DFT results

crystal	symmetry	functional	remark	result	measured
ScMoO₄	Pbcn	r2SCAN	-	computed minimum direct energy gap 0.54 eV	-
Ra₃Sb₂O₈	R3̄m	HSE06	-	computed minimum direct energy gap 4.34 eV	-
KV₃O₈ (potassium trivanadate)	P2₁/m	HSE06	-	computed minimum direct energy gap 3.62 eV	smallest direct gap 2.23 eV (powder, diffuse reflectance)
double perovskite tricalcium tellurate	-	HSE06	-	computed minimum direct energy gap 5.82 eV; computed band gap with SOC 5.54 eV; density 4.40 g/cc; energy above the lowest-energy combination of other phases 16 meV/atom	-
CaLaAgF₆	P3	PBE0	-	computed minimum direct energy gap 6.24 eV; density 5.26 g/cc; energy above the lowest-energy combination of other phases 7 meV/atom	-
K₂Cu₂ZrS₄	C2/m	HSE06	-	computed minimum direct energy gap 0.76 eV; computed band gap with SOC 0.76 eV	-
Ba₂ZnO₃	C2/c	HSE06	-	computed minimum direct energy gap 4.50 eV	-
K₂Ba₂Te₂O₉	P6₃/mmc	HSE06	-	computed minimum direct energy gap 4.58 eV; computed band gap with SOC 4.59 eV	-
MgSnP2	I-42d	HSE06	-	computed minimum direct energy gap 2.11 eV	-
Ba₃MgSb₂O₉	P6₃/mmc	HSE06	-	computed minimum direct energy gap 4.82 eV; computed band gap with SOC 4.82 eV	-
AgMnBr₄	P2₁/c	HSE06	-	computed minimum direct energy gap 0.77 eV	-
BaSrCaSeO₆	F4̄3m	HSE06	-	computed minimum direct energy gap 4.48 eV	-
ScHBr2	P63/mmc	HSE06	-	computed minimum direct energy gap 3.71 eV; computed band gap with SOC 3.49 eV	-
RaTm2O4	Cmcm	HSE06	4f levels left out	computed minimum direct energy gap 4.45 eV; computed band gap with SOC 4.32 eV	-
CsAgTe₂	C2/m	HSE06	-	computed minimum direct energy gap 1.03 eV; computed band gap with SOC 0.72 eV	-
KCd2Zn2P3	R-3m	HSE06	-	computed minimum direct energy gap 0.24 eV; computed band gap with SOC 0.22 eV	-